With PET-MAD-S 1.6 (machine-learned potential), we obtain for GeSi9 (space group Cm) a lowest zone-center optical phonon frequency (negative if imaginary) of 110.1 1/cm. Calculations on orthorhombic CoMnNi₂ (space group Pmm2) with MEAM (force field) yield a B0 of 181 GPa. Calculations on tetragonal AlCo₂Nb (space group P4/mmm) with MACE-MPA-0 (machine-learned potential) yield a cell volume per atom of 13.0 Å³/atom. With DFT-PBE, we obtain for trigonal AlCu₂GaO₄ (space group P3̄m1) a heat of formation of -1.65 eV/atom. Calculations on monoclinic Mn₃SSe₂ (space group C2/m) (+4.5% equibiaxial strain in (010)) with DFT-PBEsol yield a maximum distance from S to its first-shell neighbors of 2.722 Å and an out-of-plane strain ε⊥ for the (010) orientation of -3.055 %. In experiments on Sn3N4 (Fd-3m), the band gap is 1.6 eV (powder, soft X-ray absorption and emission spectroscopy). With DFT-PBE, we obtain for β-Sn3N4 (space group P63/m) a calculated minimum direct band gap of 0.154 eV. Calculations on Ba2SnTiO6 (space group P4/mmm) (+4.5% biaxial strain in the (001) plane, other dimensions held) with rigid-ion Morse (force field) yield a lowest zone-center optical phonon frequency (negative if imaginary) of 81.22 1/cm. Calculations on cubic KLaO₆Ti₂ (space group Fm3̄m) (with the lattice vectors of KLaHf₂O₆) with MACE-MPA-0 (machine-learned potential) yield a modulus of rigidity (Hill average) of 63.47 GPa, a Hill-averaged Young's modulus of 153.5 GPa, an elastic stiffness coefficient c11 of 148.2 GPa, an elastic stiffness coefficient c12 of 57.84 GPa, an elastic stiffness coefficient c44 of 79.69 GPa and a Poisson's ratio (Voigt–Reuss–Hill average) of 0.209. Calculations on hexagonal CoPtSSe (space group P6̄m2) with DFT-PBEsol (remark: not the ground state) yield a magnetic moment of 0.00 μB per atom. With PBE+D3(BJ), we obtain for orthorhombic Mo₃NbS₈ (space group Pmm2) (applied [100]–[001] shear of +3%) a D(E) averaged from about 0.4 eV below to about 0.4 eV above EF of 0.241 states/eV per atom, a strain energy per atom of 3.930 meV/atom and a τ of 2.430 GPa. Calculations on HfNBr (space group Pmmn) (at 6 GPa) with optB88-vdW yield a calculated bandgap energy of 2.30 eV. With PET-MAD-S 1.6 (machine-learned potential), we obtain for HfTa3Si4 (space group Pmm2) (remark: doubtful: it relaxed to a cell whose proportions differ from the given one's by over 8%) a cell volume per atom of 16.4 Å³/atom. With DFT-PBEsol, we obtain for trigonal AlBaGeH (space group P3m1) (uniaxial strain ε = -0.75% along [0001]) a strain energy per atom of 0.229 meV/atom and a uniaxial stress (tension positive) of -0.405 GPa. Calculations on trigonal GeSi₂Sn (space group P3m1) (-1% equibiaxial strain in (0001)) with DFT-PBE yield an out-of-plane strain ε⊥ for the (0001) orientation of 0.343 %. Calculations on tetragonal NbO₆ScSr₂ (space group I4/m) (uniaxial strain ε = +1.5% along [100]) with DFT-PBEsol (remark: doubtful: the result may have an error that comes from the set-up or the analysis) yield a me* of 0.77 m_0. Calculations on β-LiAl (space group Fd-3m) (+1.5% biaxial strain in the (001) plane, other dimensions held) with SevenNet-l3i5 (machine-learned potential) yield a strain energy per atom of 1.972 meV/atom and an average of the two in-plane principal stresses (tension taken as positive) of 1.275 GPa.